DFT results

ZrZnPb2 (P4/mmm), under 1.5 GPa / r2SCAN meta-GGA (remark: without LO-TO splitting) / highest phonon wavenumber at q = 0 (without LO–TO splitting): 162 cm-1
half-Heusler ZrRuTe / PET-OMat-S (machine-learned potential) (remark: without LO-TO splitting) / highest phonon wavenumber at q = 0 (without LO–TO splitting): 204 cm-1
Cd2GeSiAs4 (I-4) / PET-OMAD-S (machine-learned potential) (remark: without LO-TO splitting) / highest phonon wavenumber at q = 0 (without LO–TO splitting): 369 cm-1
HfO2 (P42/nmc) / PET-OMAD-S (machine-learned potential) (remark: without LO-TO splitting) / highest phonon wavenumber at q = 0 (without LO–TO splitting): 654 cm-1; vs experiment: HfO2 (P21/c): highest zone-centre phonon 773 cm⁻¹ (Raman scattering)
Pb4HgSTe4 (R-3m) / PET-OMat-S (machine-learned potential) (remark: without LO-TO splitting) / highest phonon wavenumber at q = 0 (without LO–TO splitting): 170 cm-1
chalcopyrite silver thioaluminate / DFT (PBEsol) (remark: without LO-TO splitting) / highest phonon wavenumber at q = 0 (without LO–TO splitting): 435 cm-1
Tl2Ga2S3Te (P3m1) / MACE-MPA-0+D3(BJ) (machine-learned potential) (remark: without LO-TO splitting) / highest phonon wavenumber at q = 0 (without LO–TO splitting): 274 cm-1
TaNiAs (P6_3/mmc) / PET-OMat-S (machine-learned potential) (remark: without LO-TO splitting) / highest phonon wavenumber at q = 0 (without LO–TO splitting): 330 cm-1
TaRh2Al (P4/mmm) / HSE06 hybrid DFT (remark: without LO-TO splitting) / highest phonon wavenumber at q = 0 (without LO–TO splitting): 346 cm-1
As3PTe6 (Pm) / BEEF-vdW (remark: without LO-TO splitting) / highest phonon wavenumber at q = 0 (without LO–TO splitting): 275 cm-1
Ti3AuN (Pm-3m) / HISS (remark: doubtful: the cells may be in different spin or electronic states, so their differences needn't come from the stated change; without LO-TO splitting) / highest phonon wavenumber at q = 0 (without LO–TO splitting): 661 cm-1
Cs2SiS3 (C2/m) / r2SCAN meta-GGA (remark: without LO-TO splitting) / highest phonon wavenumber at q = 0 (without LO–TO splitting): 583 cm-1
V3Mo2 (R-3m), -0.75% uniaxial strain along [0001] / DFT (PBEsol) (remark: without LO-TO splitting) / highest phonon wavenumber at q = 0 (without LO–TO splitting): 277 cm-1
lithium fluorosulfate (LiSO3F) (C2/m) / r2SCAN+D3(BJ) (remark: without LO-TO splitting) / highest phonon wavenumber at q = 0 (without LO–TO splitting): 1342 cm-1
NbCo4Al (F-43m), uniaxial strain ε = +1.5% along [001] / DFT (PBEsol) (remark: without LO-TO splitting) / highest phonon wavenumber at q = 0 (without LO–TO splitting): 405 cm-1
Ti2VNi (P4/mmm) / PET-OMat-S (machine-learned potential) (remark: without LO-TO splitting) / highest phonon wavenumber at q = 0 (without LO–TO splitting): 283 cm-1
Ba2AgCuSb2 (P-6m2) / MACE-MPA-0 (machine-learned potential) (remark: without LO-TO splitting) / highest phonon wavenumber at q = 0 (without LO–TO splitting): 152 cm-1
InGaTe (P3m1), under uniaxial strain of +2% in the [0001] direction, other dimensions fixed / DFT (PBEsol) (remark: without LO-TO splitting) / highest phonon wavenumber at q = 0 (without LO–TO splitting): 137 cm-1
AuCuGaAl (Cmme) / DFT (PBEsol) (remark: without LO-TO splitting) / highest phonon wavenumber at q = 0 (without LO–TO splitting): 326 cm-1
Ba2AuN (R-3m) / MACE-MPA-0 (machine-learned potential) (remark: without LO-TO splitting) / highest phonon wavenumber at q = 0 (without LO–TO splitting): 276 cm-1
GaAlNP (P3m1), uniaxial strain ε = +1.5% along [0001] / r2SCAN meta-GGA (remark: without LO-TO splitting) / highest phonon wavenumber at q = 0 (without LO–TO splitting): 662 cm-1
Sc2RuAl (P4/mmm), under 1.5 GPa / r2SCAN meta-GGA (remark: without LO-TO splitting) / highest phonon wavenumber at q = 0 (without LO–TO splitting): 307 cm-1
GaAl3BAs5 (R3m), -2.25% equibiaxial strain in (0001), other strain components zero / r2SCAN meta-GGA (remark: without LO-TO splitting) / highest phonon wavenumber at q = 0 (without LO–TO splitting): 654 cm-1
zinc germanium dinitride (ZnGeN2) (R-3m) / DFT (PBEsol) (remark: without LO-TO splitting) / highest phonon wavenumber at q = 0 (without LO–TO splitting): 629 cm-1; vs experiment: ZnGeN2 (Pna21): highest zone-centre phonon 785.9 cm⁻¹ (single crystal, polarized micro-Raman)
RhSn (P6_3/mmc), at the lattice parameters of RhBi / PET-OMAD-S (machine-learned potential) (remark: without LO-TO splitting) / highest phonon wavenumber at q = 0 (without LO–TO splitting): 182 cm-1
K2MgCdAs2 (P-4m2) / PET-OMAD-S (machine-learned potential) (remark: without LO-TO splitting) / highest phonon wavenumber at q = 0 (without LO–TO splitting): 256 cm-1
Cs2AuH (R-3m) / PET-MAD-S 1.6 (machine-learned potential) (remark: without LO-TO splitting) / highest phonon wavenumber at q = 0 (without LO–TO splitting): 509 cm-1
A15 trichromium silicide, -1% biaxial strain parallel to (111) / PET-OMAD-S (machine-learned potential) (remark: without LO-TO splitting) / highest phonon wavenumber at q = 0 (without LO–TO splitting): 447 cm-1
CaAs2 (P2_1/m) / HSE06 hybrid DFT (remark: doubtful: differences from other cells or methods may come from unequal k-meshes, smearings or other settings; without LO-TO splitting) / highest phonon wavenumber at q = 0 (without LO–TO splitting): 263 cm-1
Hg2Te2Se3S (Cm), -0.75% biaxial strain parallel to (001) / PET-OMat-S+D3(BJ) (machine-learned potential) (remark: without LO-TO splitting) / highest phonon wavenumber at q = 0 (without LO–TO splitting): 278 cm-1
Ba6SrCa2Zn3 (Cmm2), +1.5% biaxial strain parallel to (001) / DFT (PBEsol) (remark: without LO-TO splitting) / highest phonon wavenumber at q = 0 (without LO–TO splitting): 142 cm-1
LiLaTe2 (R-3m) / PET-MAD-S 1.6 (machine-learned potential) (remark: without LO-TO splitting) / highest phonon wavenumber at q = 0 (without LO–TO splitting): 207 cm-1